First-principles data

| formula | symmetry | experiment | functional | result |
|---|---|---|---|---|
| BFeMgO₄ warwickite | - | - | r2SCAN+U | calculated least direct gap 2.42 eV |
| ilmenite CdO₃Sn | - | - | a fit to the RPA's screening (on r2SCAN's bands) | inverse range of the screening 1.42 Å⁻¹ |
| RbCuHfSe3 | Cmcm | band gap 1.2 eV (powder, diffuse reflectance) | HSE06 | calculated least direct gap 1.19 eV; density 6.11 g/cm³; energy above competing phases 7 meV/atom |
| orthorhombic yttrium gallium sulfide (Y₃GaS₆) | Cmc2₁, no. 36 | band gap 2.88 eV (powder, optical absorption edge) | G0W0 with spin-orbit coupling | calculated band gap 3.54 eV |